| compound | space group | system | functional | remark | result | experiment |
|---|---|---|---|---|---|---|
| TiGeO4 | No. 47 | +1% strain applied along the [100] axis | PW91 | - | calculated E_gap 1.3 eV | - |
| orthorhombic SiS2 | - | (001) plane strained biaxially by +2.4% | SevenNet-0+D3(BJ) (machine-learned potential) | - | strain energy per atom 2.096 meV per atom; mean in-plane stress σ∥ (positive = tensile) 0.536 GPa | - |
| Mg3Zn2O5 | No. 166 | external pressure of 8 GPa | DFT (PBEsol) | - | calculated direct gap Eg,dir 2.434 eV | - |
| Ta2W3 | C2/m | - | MACE-MPA-0 (machine-learned potential) | - | wavenumber of the lowest-lying optical phonon at the Brillouin zone centre (negative if imaginary) 119.2 cm⁻¹ | - |
| B2 RhFe | - | - | DFT (PBEsol) | - | average volume per atom 13 Å³/atom | volume 13.41 Å³/atom (diffraction) |
| BaTiV2O8 | No. 119 | external pressure of 3 GPa | DFT-LDA | - | average volume per atom 13 Å³/atom | - |
| HgZn2SeTe2 | No. 156 | - | PET-OMAD-S (machine-learned potential) | - | wavenumber of the lowest-lying optical phonon at the Brillouin zone centre (negative if imaginary) 25.27 cm⁻¹ | - |
| MoCrBi4 | No. 5 | +3% strain along the [001] axis, no transverse cell relaxation | PET-OMat-S (machine-learned potential) | - | strain energy per atom 7.338 meV per atom; longitudinal stress in uniaxial tension (+) or compression (−) 2.865 GPa | - |
| half-Heusler LuNiSb | No. 216 | - | DFT (PBEsol) | - | modulus of rigidity (Hill average) 68.46 GPa; isotropic Young's modulus in the Voigt–Reuss–Hill (VRH) scheme 169.8 GPa; second-order elastic constant C11 214.7 GPa; second-order elastic constant C12 55.77 GPa; second-order elastic constant C44 61.96 GPa | - |
| SnCSi6 | No. 160 | - | DFT-LDA | - | average volume per atom 18 Å³/atom | - |
| Al2PSb | R3m | at 2 GPa | PBE+D3(BJ) | - | average electron effective mass 0.34 m_0 | - |
| MoSn2S6 | No. 12 | - | rev-vdW-DF2 | - | net spin moment 0.1 μB per atom | - |
| Ga2PAs | R3m | - | HSE03 | - | calculated E_gap 1.7 eV | GaP0.5As0.5 (alloy, F-43m): band gap 2.05 eV |
| 2H-WSSe | - | (0001) plane strained biaxially by +1% | HSE06@PBE | - | calculated direct gap Eg,dir 1.992 eV | WSSe (alloy, P63/mmc): optical gap 1.77 eV (1 layer, micro-photoluminescence peak) |
| SnGe | P63mc | +2.4% biaxial strain in the (11-20) plane | GFN1-xTB (tight binding) | - | strain energy per atom 10.80 meV per atom; mean in-plane stress σ∥ (positive = tensile) 2.509 GPa | - |
| Ti2PdCoSi4 | No. 6 | external pressure of 3 GPa | r2SCAN meta-GGA | - | calculated E_gap 0.0 eV | - |
| W4Mo | No. 69 | (100) plane strained biaxially by -0.5% | DFT (PBE) | - | average volume per atom 16 Å³/atom | - |
| Mn2PtNi5 | No. 47 | +2% strain applied along the [100] axis | WC | - | DOS within ~0.2 eV of EF 1.129 states/eV per atom; spin polarisation in the vicinity of the Fermi level 16.20 %; maximum site-projected spin moment 3.103 μB | - |
| rock-salt HfN | Fm-3m | - | MS2 | - | average volume per atom 11 Å³/atom | volume 11.53 Å³/atom (diffraction) |
| Mo2SeS3 | - | sheet | DFT (PBE) | - | EA 3.9 eV | - |
| B20 MnSi | - | (001) plane strained biaxially by -1.5% | DFT-LDA | - | DOS within ~0.2 eV of EF 0.951 states/eV per atom; spin polarisation in the vicinity of the Fermi level -12.02 %; maximum site-projected spin moment 0.654 μB | unstrained MnSi (cubic B20, P213): ordered moment 0.4 μB (for Mn, helimagnetic ordered state) |
| YRu3Si2 | No. 191 | - | r²SCAN+rVV10 | doubtful: the k-mesh, or the interpolation on it, may be too coarse | DOS within ~0.2 eV of EF 0.849 states/eV per atom | - |
| Pt3CoSi4 | No. 6 | - | PET-OMat-S (machine-learned potential) | - | wavenumber of the lowest-lying optical phonon at the Brillouin zone centre (negative if imaginary) 51.24 cm⁻¹ | - |
| Cu4Zn4AsP3 | No. 215 | - | r²SCAN+rVV10 | doubtful: so small a gap may close between the k-points | calculated E_gap 0.1 eV | - |
| Bi2RuFeO6 | R3 | -1.5% uniaxial strain along [0001] | DFT (PBE) | - | average volume per atom 13 Å³/atom | - |
| beta-MnSe | - | - | r2SCAN meta-GGA | not the ground state | calculated E_gap 0.8 eV | MnSe (F-43m): band gap 3.4 eV (film) |
| ScCoH2 | No. 47 | - | DFT (PBEsol) | - | E_f -0.3 eV/atom | - |
| Ba2FeVO6 | No. 25 | -1.6% strain applied along the [100] axis | DFT (PBEsol) | - | a-axis lattice constant 3.816 Å; cell parameter along the b axis 8.109 Å; c lattice constant 4.010 Å; ρ 6.390 g cm⁻³; nearest-neighbor distance averaged over all atoms 2.032 Å; minimum first-shell coordination distance d_min of V 1.709 Å | - |
| MgCdZn2S4 | No. 156 | +3% strain applied along the [0001] axis | PBE0@PBE | - | calculated direct gap Eg,dir 3.327 eV | - |
| WMoO4 | No. 187 | (0001) plane strained biaxially by -2% | PET-OMat-S+D3(BJ) (machine-learned potential) | - | wavenumber of the lowest-lying optical phonon at the Brillouin zone centre (negative if imaginary) 22.89 cm⁻¹ | - |
| Ru | No. 229 | - | r2SCAN meta-GGA | doubtful: it includes the strain energy of another functional's geometry | energy relative to hcp 672.3 meV per atom | - |
| Ba2BiTaO6 | C2/m | - | rSCAN | - | calculated E_gap 2.8 eV | Ba2BiTaO6 (R-3): band gap 3.2 eV (film, 40 nm, optical absorption) |